DFT results

Ta3Al3C5 in P63/mmc, +1% uniaxial strain along [1-100]; MACE-MPA-0 (machine-learned potential); energy difference ΔE with respect to the unstrained lattice 1.304 meV atom⁻¹; uniaxial stress σ (positive in tension) 3.696 GPa
AlGaN2 in P3m1, No. 156, biaxially strained by +2% in the (0001) plane, cell otherwise fixed; GW (G0W0 from PBE); calculated energy gap 3.61 eV
Nb2SrC2 in P2/m, No. 10, biaxial ε_∥ = -1%, (001) plane; r2SCAN meta-GGA; unit-cell edge length a 4.983 Å; cell parameter along the b axis 3.236 Å; lattice parameter c 5.818 Å; crystallographic density D_x 5.692 g/cm3; avg. NN distance r_NN 2.219 Å; shortest Sr–neighbor distance in the first coordination shell 2.909 Å
ZrHfSr2O6 in C2/m, No. 12; optB88-vdW (remark: doubtful: it includes the strain energy of another functional's geometry); total energy with respect to the Pmna structure -0.490 meV atom⁻¹
Ti2SrBaO6 in I4mm, No. 107; DFT (PBE); electron effective mass m* 0.64 m₀
TiHfMgO5 in Amm2, No. 38, biaxial ε_∥ = -3%, (100) plane; r2SCAN meta-GGA; calculated E_g (direct) 3.765 eV
Hg2Cd2SeTe3 in R3m, No. 160, biaxial ε_∥ = +1.5%, (0001) plane; Stillinger-Weber (force field); energy difference ΔE with respect to the unstrained lattice 3.545 meV atom⁻¹; average in-plane stress (σ_xx + σ_yy)/2 (tensile > 0) 1.154 GPa
AuLiCl2 in Amm2, No. 38; DFT (PBEsol); formation energy per atom -0.78 eV per atom
NiCo3Fe4 in Pmm2, No. 25, biaxial ε_∥ = -1%, (010) plane; DFT (PBE); net spin moment 1.91 μ_B/atom
tetragonal WSi2 in I4/mmm, -2.4% biaxial strain in the (001) plane; LAK; electronic density of states near the Fermi level (within about 0.2 eV) 0.067 states/eV per atom; energy difference ΔE with respect to the unstrained lattice 27.62 meV atom⁻¹; average in-plane stress (σ_xx + σ_yy)/2 (tensile > 0) -14.22 GPa
Pb5Na in P-421m, No. 113; WC; electronic density of states near the Fermi level (within about 0.4 eV) 0.411 states/eV per atom
HfZrS4 in R-3m; r2SCAN meta-GGA (remark: doubtful: the k-points may have missed a band edge, or a crossing of bands); calculated energy gap 0.31 eV
AlGa3PSb3 in Cm, No. 8, +2.4% shear deformation between [100] and [010]; DFT (PBE); calculated energy gap 0.00 eV
AgCuAl in C2/m; PBEsol+D3(BJ); electronic density of states near the Fermi level (within about 0.2 eV) 0.242 states/eV per atom
hcp Ru in P63/mmc, No. 194, at 8 GPa; WC; volume per atom 13.2 Å^3/atom [measured: Ru (P63/mmc) at ambient pressure: volume = 13.57 Å³/atom (diffraction)]
ZrSi7C8 in Pm, No. 6; DFT (PBE); volume per atom 11.3 Å^3/atom
AgLi3Cl3Br in I4mm, No. 107, -2% strain applied along the [110] axis; HSE06@PBE; calculated energy gap 3.90 eV
Pt3Se4Te2 in P-3m1, No. 164, P-3m1-ordered, unlike-pair fraction 33%; r2SCAN+rVV10 (remark: doubtful: it includes the strain energy of another functional's geometry); total energy with respect to the P3m1-ordered phase 7.851 meV atom⁻¹
HfGeO4 in Pmmn, No. 59; MACE-MPA-0 (machine-learned potential) (remark: doubtful: it relaxed to a cell whose proportions differ from the given one's by over 8%); volume per atom 11.2 Å^3/atom [measured: HfGeO4 (I41/a): volume = 10.34 Å³/atom (diffraction)]
GeSb2Se2Te2, ultrathin sheet; PET-MAD-S 1.6 (machine-learned potential) (remark: doubtful: it includes the strain energy of another functional's geometry); formation energy per atom -0.12 eV per atom
MgCd2ZnO4 in P3m1; DFT (PBE); lowest optical phonon frequency at Γ (imaginary shown as negative) 38.75 cm⁻¹
Si2N2O in Cmc21, +3% biaxial strain in the (010) plane; DFT (PBE); electron effective mass m* 0.44 m₀
TiMo2Si2C5 in R3m, +1.5% uniaxial strain along [1-100]; DFT (PBE); electronic density of states near the Fermi level (within about 0.2 eV) 0.425 states/eV per atom; energy difference ΔE with respect to the unstrained lattice 1.937 meV atom⁻¹; uniaxial stress σ (positive in tension) 3.628 GPa
MnCdS2 in C2/m, No. 12, biaxial ε_∥ = +1%, (001) plane; PET-OMat-S (machine-learned potential); energy difference ΔE with respect to the unstrained lattice 1.544 meV atom⁻¹; average in-plane stress (σ_xx + σ_yy)/2 (tensile > 0) 1.290 GPa